DFT results

With SevenNet-l3i5 (machine-learned potential), we obtain for Zn5SSe2Te2 in R3m a formation energy per atom of -0.60 eV/atom.

Calculations on a sheet of BiAsSe2Te with HSE06 yield a calculated lowest direct band-gap energy E_dir of 1.443 eV.

With PBE, we obtain for β-NaS in P63/mmc (-0.5% uniaxial strain along [0001]) (remark: doubtful) an average electronic part of the relative permittivity of 4.080 and a static refractive index n(0) averaged over directions of 2.020.

Calculations on Zr3Si5C8 in P-4 ((100) in-plane biaxial strain of +1%) with MS2 yield a harmonic average of the effective mass of holes over crystal directions of 0.849 m₀, a strain energy of 1.744 meV/atom and an average in-plane normal stress (+ tensile, − compressive) of 2.337 GPa.

With PBE, we obtain for BaSr2Ti2SnO9 in P3m1 ((11-20) in-plane biaxial strain of +1%) an a of 5.721 Å, a unit-cell edge length c of 7.051 Å, a calculated density of 5.621 g/cc, a mean nearest-neighbour (NN) spacing of 2.129 Å, a shortest Ba–X distance (X in the first shell) of 2.827 Å and a longest Ba bond length in the first coordination shell of 2.969 Å.

With optB88-vdW, we obtain for SnZrS2Te2 in P-6m2 a DOS within ~0.2 eV of EF of 0.339 states/eV per atom.

With rev-vdW-DF2, we obtain for Sn8C7Ge in P3m1 a calculated density of 6.538 g/cc, a mean nearest-neighbour (NN) spacing of 2.232 Å, an a of 3.622 Å, a unit-cell edge length c of 24.74 Å and an average distance from the Sn site to the atoms in its nearest-neighbour shell of 2.210 Å.

Calculations on Ti2Ta3Nb3C4 in P3m1 (uniaxial [0001] strain of -1%) with PBEsol yield a DOS within ~0.4 eV of EF of 0.579 states/eV per atom, a strain energy of 1.519 meV/atom and a uniaxial stress (tension positive) of -3.854 GPa.

Calculations on Ta2CN in Pmmm (atomic ordering with Pmmm symmetry) with PBE yield an a of 3.137 Å, a b-axis length of 6.319 Å, a unit-cell edge length c of 8.921 Å, a calculated density of 14.57 g/cc and a mean nearest-neighbour (NN) spacing of 2.201 Å.

With PBE0@PBE, we obtain for NaLaHf2S6 in Amm2 a calculated band-gap energy of 2.48 eV.

With r2SCAN, we obtain for PbSn4Se5 in I4/mmm a volume per atom of 27.7 Å^3/atom.

With PBEsol, we obtain for a sheet of Sn5S9Se (+2% biaxial strain in its plane) (remark: doubtful) an ionisation energy of 6.54 eV.

Calculations on W4AlC3 in P63/mmc with MACE-MPA-0 (machine-learned potential) yield a B0 of 273 GPa.

Calculations on PtAuGe2 in Pnnm with SevenNet-l3i5 (machine-learned potential) yield a B0 of 111 GPa.

With SCAN, we obtain for TiYSc2O6 in R32 a maximum atom-resolved spin moment of 0.832 μB.

With r2SCAN+rVV10, we obtain for Al2B4N5Sb in Cm (remark: doubtful: the cells may differ in a second way, such as a distortion that only some of them made, so their differences needn't come from the stated change) a formation energy per atom of -0.58 eV/atom.

With PET-MAD-S 1.6 (machine-learned potential), we obtain for white tin (Sn) ((001) in-plane biaxial strain of +1%) a lowest zone-center optical phonon frequency (negative if imaginary) of 38.03 cm-1.

With PBEsol, we obtain for Fe2CoPtB2 in Cm a volume per atom of 9.6 Å^3/atom.

Calculations on K2LaScTe4 in C2/m with PBE yield a shear sound speed (polycrystalline) of 1.942 km s⁻¹ and a ΘD (elastic) of 193.2 K.

Calculations on Cs2TeBrF6 in Fm-3m with WC yield a DOS within ~0.2 eV of EF of 0.403 states/eV per atom.

Calculations on cubic InAs in F-43m with PBEsol (remark: without LO-TO splitting) yield a highest phonon wavenumber at q = 0 (without LO–TO splitting) of 208 cm-1. Experimentally, it has a highest zone-centre phonon of 218.7 cm⁻¹ (zinc blende, 300 K, micro-Raman backscattering).

With HSE06@PBE, we obtain for Zn4SnS6 in Cc a calculated lowest direct band-gap energy E_dir of 2.200 eV.

With PBE, we obtain for SnF2 in P4_12_12 (+1.6% [100] uniaxial strain, lateral dimensions fixed) a lowest zone-center optical phonon frequency (negative if imaginary) of 31.00 cm-1.

Calculations on InGaAsSb in Pm with PBE yield an a of 7.585 Å, a b-axis length of 4.380 Å, a unit-cell edge length c of 7.601 Å, a calculated density of 5.315 g/cc, a mean nearest-neighbour (NN) spacing of 2.619 Å and a lattice angle β of the conventional cell of 109.4 °.

With PBE, we obtain for Sc2PtPd in Fm-3m a calculated density of 8.981 g/cc, a mean nearest-neighbour (NN) spacing of 2.864 Å, an a of 6.615 Å and a mean Pd-site bond distance (CN = 8) of 2.864 Å.

Calculations on CoNiTe2 in P-3m1 (uniaxial [0001] strain of +2%) with r2SCAN yield a DOS within ~0.2 eV of EF of 0.655 states/eV per atom, a ⟨vF⟩ of 3.662 10⁵ m/s, a strain energy of 2.202 meV/atom and a uniaxial stress (tension positive) of 2.133 GPa.

With PBE, we obtain for GaAlN2 in P3m1 a harmonic average of the effective mass of holes over crystal directions of 0.667 m₀.

With PBE, we obtain for ScMg in Pm-3m (on the lattice of ScAg) a DOS within ~0.2 eV of EF of 1.161 states/eV per atom and a ⟨vF⟩ of 3.169 10⁵ m/s.

With r2SCAN, we obtain for CsLuTi2O6 in Amm2 (under 1.5 GPa) an electron effective mass m* of 1.71 m₀.

With PBEsol, we obtain for EuNiPdAl9 in P-6m2 a magnetic moment per atom of 0.60 μB per atom.

Calculations on NbCo2 in P6422 (at 4.5 GPa) with optB88-vdW yield a DOS within ~0.2 eV of EF of 1.236 states/eV per atom, a spin polarization near EF of -28.20 % and a maximum atom-resolved spin moment of 0.189 μB.

With PBEsol, we obtain for InGa2P3 in I-4m2 a volume per atom of 21.8 Å^3/atom.